Simulation summary

Compound	Symmetry	measured	Functional	Average volume per atom [A^3/atom]
rock salt SiC	-	SiC (R3m): volume 10.36 Å³/atom (diffraction)	r²SCAN	8.2
TeO3	Ama2, #40	TeO3 (R-3c): volume 11.27 Å³/atom (diffraction)	HSE06+D3	16.2